Calculated properties

When a nanosheet of GeBi2Te4 (space group R3m) (1 layer) is calculated with HSE, the calculated band gap is 0.64 eV. In the lab, bulk GeBi2Te4 (R-3m) shows a band gap of 0.2 eV.

When Sb2SeTe2 (space group R3m) is calculated with HSE, the calculated band gap is 0.28 eV. As measured, Sb2SeTe2 (alloy, R-3m) has a band gap of 0.42 eV (98 K, FTIR).

We ran PBEsol0 on TaVO5 (space group P1) and found that its calculated band gap is 3.89 eV.

We ran HSE06@PBE on the (11-20) SnGe2SeTe2 surface (space group P3m1) (4.2 Å film) and found that its calculated band gap is 1.26 eV.

When the (010) ordered Mg0.5Cd0.25Zn0.25O surface (space group Cm) (6.7 Å film) is calculated with HSE, the calculated band gap is 3.21 eV.

We ran MS2 on the (11-20) ordered Ga0.5In0.5As0.5Sb0.5 surface (space group P3m1) (8.7 Å film) and found that its calculated band gap is 1.14 eV.

When ordered MgTe0.25S0.25Se0.5 (space group P2/m) is calculated with PBE+D3(BJ), the calculated band gap is 0.88 eV.

We ran DFT-LDA on the (111) bcc In surface (4.3 Å film) and found that its calculated band gap is 0.00 eV. In experiments on bulk In (I4/mmm), the band gap is 0 eV (a metal, no gap).

When indium gallium aluminum arsenide (InGa2Al3As6) (space group Cm) is calculated with DFT-LDA, the calculated band gap is 0.69 eV.

When tantalum arsenide (TaAs) (space group I4_1md) is calculated with PBEsol+SOC, the calculated band gap is 0.00 eV.

When α-quartz SiO2 (space group P3121) is calculated with HSE06@PBE, the calculated band gap is 7.54 eV. When it is measured, the band gap is 9.0 eV (quartz, approximate).

When the (010) ordered GaAs0.5P0.5 surface (space group Cm) (5.9 Å film) is calculated with HSE06@PBE, the calculated band gap is 1.57 eV. In the lab, bulk GaAs0.5P0.5 (alloy, F-43m) shows a band gap of 2.0 eV (300 K).

When MoSeTe (space group P6_3mc) is calculated with HSE06@PBE, the calculated band gap is 1.05 eV.

When indium aluminum nitride (InAl2N3) (space group Cm) is calculated with HSE06@PBE, the calculated band gap is 2.82 eV.

We ran HSE06@PBE on the (11-20) ordered Si0.5Ge0.5 surface (space group R3m) (13.9 Å film, hydrogen-capped) and found that its calculated band gap is 1.39 eV. As measured, Si0.5Ge0.5 (alloy, amorphous) has an optical gap of 1.45 eV (film, hydrogenated a-Si,Ge:H, about 50 at.% Ge, glow discharge, Tauc plot).

When the (010) facet of Fe4Ni intermetallic (space group Fmmm) (8.0 Å film) is calculated with GGA-PBE, the calculated band gap is 0.00 eV.

We ran r²SCAN on hafnium zirconium nitride (HfZr2N3) (space group Pmmn) and found that its calculated band gap is 0.00 eV.

We ran HSE on the (100) tetragonal ZrO2 surface (9.1 Å film) and found that its calculated band gap is 4.33 eV. When bulk ZrO2 (tetragonal, P42/nmc) is measured, the band gap is 5.8 eV.

When fluorite MgF2 is calculated with PBE0@PBE, the calculated band gap is 9.14 eV. Measurements on MgF2 (P42/mnm) find a band gap of 12.4 eV (reflectance).

When diopside (CaMgSi2O6) (space group C2/c) is calculated with HSE06@PBE, the calculated band gap is 7.32 eV.

We ran PBE0@PBE on the (0001) surface of K3P (space group P63/mmc) (14.6 Å film) and found that its calculated band gap is 1.58 eV.

When the (100) TlGaSeTe surface (space group P4/mbm) (12.7 Å film) is calculated with PW91, the calculated band gap is 0.68 eV.

We ran HSE06@PBE on ordered MgSn0.5Ge0.5O3 (space group Cm) and found that its calculated band gap is 2.02 eV.

We ran PBE0@PBE on beta-Ge3N4 and found that its calculated band gap is 4.04 eV.